Computed values

## Ga2InN2As [No. 156], Eu_In (site 2 of 2), 1 out of 8
DFT-PBEsol results
lattice constant a: 3.560 Å
lattice constant c: 17.84 Å
mean distance from the doped site to its 4 nearest neighbours: 2.297 Å
change in volume per atom: 0.794 %

## SnHgAg2Se2Te2 [No. 42], Cd_Hg, 1 out of 4
DFT-r2SCAN results
lattice constant a: 8.745 Å
lattice constant b: 8.992 Å
lattice constant c: 12.62 Å
mean distance from the doped site to its 4 nearest neighbours: 2.780 Å
change in volume per atom: -0.117 %

## Ti4Co [I4/m]
DFT-r2SCAN results
lattice constant a: 7.078 Å
lattice constant c: 3.053 Å

## Ge2Si7C [No. 160]
DFT-r2SCAN results
lattice constant a: 3.744 Å
lattice constant c: 46.00 Å
density: 3.157 g/cm³
mean distance to the nearest neighbour: 2.229 Å
shortest distance between two atoms: 1.902 Å

## Al2ZnTi3 [No. 123]
DFT-r2SCAN results
lattice constant a: 2.796 Å
lattice constant c: 12.08 Å

## Mo4S3Se2Te3 [Pm]
r²SCAN+rVV10 results
lattice constant a: 5.751 Å
lattice constant b: 3.345 Å
lattice constant c: 13.55 Å

## Fe3Zr2Ge [No. 194], Al_Ge, 1 out of 6
DFT-r2SCAN results
lattice constant a: 5.018 Å
lattice constant c: 8.316 Å
mean distance from the doped site to its 6 nearest neighbours: 2.552 Å
change in volume per atom: 0.098 %

## Y2Fe2Ga [P2/m]
DFT-r2SCAN results
lattice constant a: 3.663 Å
lattice constant b: 4.119 Å
lattice constant c: 6.646 Å
density: 6.199 g/cm³
mean distance to the nearest neighbour: 2.528 Å
mean distance from Ga to its 2 nearest neighbours: 2.677 Å

## Al2NbSr3O9 [No. 164], La_Sr (site 2 of 2), 16.7% La doping
DFT-r2SCAN results
lattice constant a: 5.456 Å
lattice constant c: 6.716 Å
mean distance from the doped site to its 12 nearest neighbours: 2.716 Å
change in volume per atom: 0.003 %

## GaTi3O [No. 63]
DFT-r2SCAN results
lattice constant a: 3.110 Å
lattice constant b: 10.54 Å
lattice constant c: 8.228 Å
density: 5.649 g/cm³
mean distance to the nearest neighbour: 2.214 Å
mean distance from Ga to its 8 nearest neighbours: 2.657 Å
lab value: a = 3.095, b = 10.644, c = 8.321 Å (on the paper's own axes)

## Sn2AsTe [R-3m]
DFT-r2SCAN results
lattice constant a: 4.227 Å
lattice constant c: 21.35 Å

## chalcopyrite cadmium silicon diarsenide, Ge_As, 1 out of 16
DFT-r2SCAN results
lattice constant a: 5.925 Å
lattice constant c: 10.95 Å
mean distance from the doped site to its 4 nearest neighbours: 2.517 Å
change in volume per atom: 0.290 %

## VNb2CN2 [No. 6]
DFT-r2SCAN results
lattice constant a: 5.843 Å
lattice constant b: 2.797 Å
lattice constant c: 7.716 Å

## Ni2Pd2TiZr2As4 [No. 1]
DFT-r2SCAN results
lattice constant a: 3.835 Å
lattice constant b: 6.456 Å
lattice constant c: 7.376 Å

## Ga4Ni3Sr3 [No. 160]
DFT-r2SCAN results
lattice constant a: 10.31 Å
lattice constant c: 6.942 Å

## BiMoTi4 [No. 12], Sb_Bi, 1 out of 6
DFT-r2SCAN results
lattice constant a: 10.20 Å
lattice constant b: 3.460 Å
lattice constant c: 6.333 Å
mean distance from the doped site to its 14 nearest neighbours: 3.053 Å
change in volume per atom: -0.564 %

## Al3YC3 [No. 194], Zn_Al (3-fold site), 1 out of 24
DFT-r2SCAN results
lattice constant a: 3.425 Å
lattice constant c: 17.26 Å
mean distance from the doped site to its 3 nearest neighbours: 2.029 Å
change in volume per atom: 0.360 %

## A15 SnV3 [No. 223], Ti_V, 1 out of 24
DFT-r2SCAN results
lattice constant a: 4.947 Å
mean distance from the doped site to its 14 nearest neighbours: 2.901 Å
change in volume per atom: 0.751 %

## ordered CdS0.25Se0.75 [No. 12]
DFT-r2SCAN results
lattice constant a: 13.20 Å
lattice constant b: 3.979 Å
lattice constant c: 6.898 Å

## Mo2La2O7 [No. 141], N_O (next to 4 La), 1 out of 28
DFT-r2SCAN results
lattice constant a: 7.491 Å
lattice constant c: 10.60 Å
mean distance from the doped site to its 4 nearest neighbours: 2.261 Å
change in volume per atom: 0.067 %

## SnPd7P2Te2 [No. 139], As_Te, 1 out of 4
DFT-r2SCAN results
lattice constant a: 3.911 Å
lattice constant c: 28.76 Å
mean distance from the doped site to its 5 nearest neighbours: 2.740 Å
change in volume per atom: -1.167 %

## AgRaPoF [No. 129]
DFT-HSE06 results
lattice constant a: 4.722 Å
lattice constant c: 9.992 Å
density: 8.375 g/cm³
mean distance to the nearest neighbour: 2.875 Å
shortest distance between two atoms: 2.770 Å

## PtRh3 [No. 194]
DFT-r2SCAN results
lattice constant a: 5.422 Å
lattice constant c: 4.451 Å
density: 14.77 g/cm³
mean distance to the nearest neighbour: 2.697 Å
shortest distance between two atoms: 2.692 Å

## scheelite-type barium tungsten oxide, Gd_Ba, 12.5% Gd doping
DFT-PBEsol results
lattice constant a: 5.555 Å
lattice constant c: 12.33 Å
mean distance from the doped site to its 8 nearest neighbours: 2.490 Å
change in volume per atom: -3.529 %

## Pd3YBa2Sb4 [No. 21], Pt_Pd (4-fold site), 1 out of 9
DFT-r2SCAN results
lattice constant a: 6.711 Å
lattice constant b: 6.718 Å
lattice constant c: 11.79 Å
mean distance from the doped site to its 4 nearest neighbours: 2.948 Å
change in volume per atom: -0.377 %

## chalcopyrite silver aluminum ditelluride, Au_Al, 1 out of 10
DFT-r2SCAN results
lattice constant a: 6.362 Å
lattice constant c: 12.14 Å
mean distance from the doped site to its 4 nearest neighbours: 2.703 Å
change in volume per atom: -0.029 %

## Ag2In2Sn [P4/mbm]
DFT-PBEsol results
lattice constant a: 8.131 Å
lattice constant c: 3.290 Å
density: 8.613 g/cm³
mean distance to the nearest neighbour: 2.920 Å
shortest distance between two atoms: 2.840 Å

## ZnCd5S6 [No. 6]
DFT-r2SCAN results
lattice constant a: 7.103 Å
lattice constant b: 4.085 Å
lattice constant c: 10.06 Å

## Os2Yb [No. 194]
DFT-r2SCAN results
lattice constant a: 5.270 Å
lab value: a = 5.268, c = 8.69 Å (MgZn2 type (C14))

## Pt4Zr3 [No. 148], Pd_Pt (site 1 of 3), 1 out of 16
DFT-r2SCAN results
lattice constant a: 12.61 Å
lattice constant c: 5.544 Å
mean distance from the doped site to its 8 nearest neighbours: 2.797 Å
change in volume per atom: -0.142 %

## HfCuTlSe3 [No. 63], Cd_Tl, 16.7% Cd doping
DFT-r2SCAN results
lattice constant a: 3.838 Å
lattice constant b: 14.57 Å
lattice constant c: 10.14 Å
mean distance from the doped site to its 12 nearest neighbours: 3.512 Å
change in volume per atom: -1.118 %

## NbTaN [No. 11]
DFT-r2SCAN results
lattice constant a: 4.849 Å
lattice constant b: 3.104 Å
lattice constant c: 5.402 Å
density: 11.76 g/cm³
mean distance to the nearest neighbour: 2.160 Å
β of the conventional cell: 90.13 °